Calculated properties

LiTiSi2O6 (C2/c) by r2SCAN+D3(BJ) → energy of formation -3.00 eV/atom
GaAlNP (P3m1), (112̄0)-oriented surface, 7.0 Å thick film by PBEsol+D3(BJ) (remark: doubtful: it includes the strain energy of another functional's geometry) → surface energy 0.87 J/m2
BaFeSi₃ (I4mm), neutral Fe vacancy defect, simulation box of 25 atoms by HSE06 → density of states within about 0.4 eV of the Fermi level 0.359 states/eV per atom
CaLa₄Y (P4/mmm) by HSEsol → calculated band gap 0.00 eV
RhCo2Ni (P4mm) by SevenNet-l3i5 (machine-learned potential) → energy of formation 0.02 eV/atom
BaPt₂InSn (P2₁/m), (010)-oriented surface, 7.0 Å thick film by r2SCAN+SOC (remark: doubtful: it includes the strain energy of another functional's geometry) → surface energy 0.82 J/m2
Ti₃VO₆ (Pm), Mn dopant on a Ti site (site 2 of 3), 1 out of 9 by r²SCAN (remark: doubtful) → density of states within about 0.4 eV of the Fermi level 0.336 states/eV per atom, spin polarisation near the Fermi level -24.84 %, net spin moment of the cell 6.06 μB, largest spin moment on one atom 4.136 μB
Ti₄WGe₃ (I4/mcm), (101)-oriented surface, 6.8 Å thick film by r²SCAN → surface energy 2.01 J/m2
InAlBP₃ (Imm2), (010)-oriented surface, 9.2 Å thick film by LDA → work function 5.03 eV
Mo₂S₂SeTe (C2/m), nanosheet, layer count 1 by rVV10 → energy of formation -0.58 eV/atom
rutile IrO₂, Er dopant on an Ir site, 1 out of 8 by PBEsol → substitution energy -5.16 eV
Nb₅Pt₄Cu (P4/mmm), (110)-oriented surface, 3.9 Å thick film by HSE06 (remark: doubtful: it includes the strain energy of another functional's geometry) → surface energy 2.40 J/m2
Ta5W (Cmmm), (100) surface, 13.8 Å film by r²SCAN → work function 4.83 eV
RhNiCuGa (F4̄3m), (110)-oriented surface, 6.1 Å thick film by HSE06 → calculated band gap 0.00 eV
CuNi₂Ag₃Al₂ (Pmm2) by EAM (force field) → volume 15.2 Å³/atom
Ti₁₅In₆BiAs₂ (Fmmm) by PBEsol → energy of formation -0.32 eV/atom
Ni₂Si (Fm3̄m), (111)-oriented surface, 9.1 Å thick film by HSE06 → calculated band gap 0.00 eV; vs expt.: bulk Ni2Si (Pnma): band gap 0 eV (metallic, no gap)
FeAl (Imma), (001)-oriented surface, 12.2 Å thick film by PBEsol → net moment 0.90 μB/atom
ordered In₀.₂₅Al₀.₇₅P (Pmm2) by DD-RSH-CAM → calculated band gap 2.22 eV
Sn₃Ge₈Si₃ (P1), Pb dopant on a Si site (next to 4 Ge), 1 out of 6 by SG4 (remark: doubtful: it includes the strain energy of another functional's geometry) → substitution energy 0.67 eV
Fe₄NiAl₅ (P4/mmm), (110)-oriented surface, 8.1 Å thick film by PBEsol → density of states within about 0.2 eV of the Fermi level 0.829 states/eV per atom, spin polarisation near the Fermi level -48.35 %, largest spin moment on one atom 2.009 μB
TbB2 (P6/mmm) by OFR2 → density of states within about 0.2 eV of the Fermi level 1.217 states/eV per atom, mean Fermi velocity 1.601 10⁵ m/s, spin polarisation near the Fermi level -72.34 %, largest spin moment on one atom 5.881 μB; vs expt.: ordered moment 8.3 μB (for Tb, 5 K, neutron powder diffraction)
Co₂PtSi₂ (P4/mbm), (100)-oriented surface, 13.2 Å thick film by LDA (remark: doubtful: a missing or small moment may come from starting with too little spin, or none) → work function 4.98 eV
Cd₂SePo (I4̄2d) by HSE06 → mean electron mass 0.05 m_e
VRu₂Ga (P4₂/mmc) by HLE17 → density of states within about 0.4 eV of the Fermi level 0.617 states/eV per atom
CoPd₂Ni₅ (Immm) by BEEF-vdW (remark: doubtful: it includes the strain energy of another functional's geometry) → energy of formation 0.08 eV/atom
lithium niobate-type MgTiO₃ by HSE06 → mean electron mass 1.70 m_e
Ir2Ni4GaSi (P-4m2) by PBEsol+DMFT → largest lasting moment of a d shell in the paramagnet 0.274 μB, largest instantaneous moment of a d shell 1.040 μB
ordered Sn₀.₈Ge₀.₂Te (I4) by r²SCAN → lattice constant a 9.956 Å, lattice constant c 6.412 Å
GaS₂ (P1̄), nanosheet, layer count 1 by vdW-DF-cx (remark: doubtful) → mean electron mass 0.38 m_e
CsC (P31m), neutral interstitial C, 36-atom simulation cell, C-rich chemical potentials by LDA (remark: doubtful: it includes the strain energy of another functional's geometry) → defect formation energy 0.59 eV
gamma-GaSe (R3m) by DD-RSH-CAM → calculated widest gap near the Fermi level 2.110 eV, calculated gap between filled and empty levels 2.110 eV; vs expt.: band gap 2.0 eV